Calculated properties

At the DFT (PBEsol) level, RuCo2Si6 (space group P-3m1) shows a lattice parameter a of 3.770 Å, a unit cell dimension c of 9.654 Å, a mass density of 5.413 g/cc, a mean distance to the closest neighbouring atom of 2.288 Å, a shortest Ru nearest-neighbour distance of 2.422 Å and a maximum distance from Ru to its first-shell neighbors of 2.516 Å. According to DFT (PBE), Ru (space group Fm-3m) has a lattice parameter a of 3.811 Å, a mass density of 12.13 g/cc and a mean distance to the closest neighbouring atom of 2.695 Å. In experiments on Ru (hexagonal, P63/mmc), the density is 12.3 g/cm³ (298 K). At the DFT (PBE) level, Sr2CuWO6 (space group Fm-3m) (at 2 GPa) shows a lattice parameter a of 7.966 Å, a mass density of 6.814 g/cc, a mean distance to the closest neighbouring atom of 2.118 Å and a mean distance d_avg of the 6 nearest atoms from the Cu site of 2.056 Å. At the DFT (PBEsol) level, tetragonal WSi2 (space group I4/mmm) shows a lattice parameter a of 3.204 Å, a unit cell dimension c of 7.820 Å, a mass density of 9.930 g/cc, a mean distance to the closest neighbouring atom of 2.597 Å, a shortest W nearest-neighbour distance of 2.609 Å and a maximum distance from W to its first-shell neighbors of 2.615 Å. Experimentally, WSi2 (I4/mmm) has a = 3.21, c = 7.88 Å (tetragonal) and a density of 9.75 g/cm³ (MoSi2 type (C11b), X-ray density). At the DFT (PBE) level, monoclinic CoAsP (space group P2_1) (-2.4% biaxial strain in the (001) plane) shows a lattice parameter a of 5.613 Å, a b of 5.598 Å, a unit cell dimension c of 5.838 Å, a mass density of 6.529 g/cc, a mean distance to the closest neighbouring atom of 2.245 Å and a shortest P nearest-neighbour distance of 2.224 Å. At the DFT (PBEsol) level, a freestanding sheet of ordered Sn0.5Ge0.5STe0.25Se0.75 shows a lattice parameter a of 7.153 Å, a b of 12.70 Å, a mean distance to the closest neighbouring atom of 2.530 Å, a geometric thickness (center to center of the outermost atoms) of 3.328 Å and a maximum distance from Ge to its first-shell neighbors of 2.734 Å. At the DFT (PBEsol) level, monoclinic ordered Hf0.5Ti0.5VO4 (space group Cm) (-1.2% biaxial strain in the (010) plane) shows a lattice parameter a of 10.42 Å, a b of 3.886 Å, a unit cell dimension c of 7.386 Å, a mass density of 5.447 g/cc, a mean distance to the closest neighbouring atom of 1.859 Å and a shortest Hf nearest-neighbour distance of 1.999 Å. At the DFT (PBE) level, orthorhombic TbRh4Co (space group Cmcm) shows a lattice parameter a of 3.852 Å, a b of 15.34 Å and a unit cell dimension c of 6.544 Å. At the DFT (PBEsol) level, hexagonal BaVSe3 (space group P6_3/mmc) (spins ferromagnetic) shows a lattice parameter a of 6.866 Å, a unit cell dimension c of 5.843 Å, a mass density of 5.920 g/cc and a mean distance to the closest neighbouring atom of 2.675 Å. Measurements on BaVSe3 (P63/mmc) find a = 6.999, c = 5.862 Å (diffraction). According to PBE+U, Eu2PrGa4Al7 (space group Immm) has a lattice parameter a of 4.346 Å, a b of 9.987 Å and a unit cell dimension c of 13.34 Å. According to DFT (PBE), orthorhombic Fe2CoPt (space group Pmm2) (+0.8% biaxial strain in the (001) plane) has a lattice parameter a of 2.822 Å, a b of 5.748 Å, a unit cell dimension c of 9.478 Å, a mass density of 11.85 g/cc, a mean distance to the closest neighbouring atom of 2.479 Å and a shortest Co nearest-neighbour distance of 2.416 Å. According to DFT (PBE), tetragonal Li2CdSiS4 (space group I-4) (-3% uniaxial strain along [001]) has a lattice parameter a of 5.722 Å, a unit cell dimension c of 10.34 Å, a mass density of 2.774 g/cc, a mean distance to the closest neighbouring atom of 2.279 Å, a shortest S nearest-neighbour distance of 2.147 Å and a maximum distance from S to its first-shell neighbors of 2.545 Å. Experimentally, unstrained Li2CdSiS4 (orthorhombic, Pmn21) has a density of 2.88 g/cm³ (X-ray density).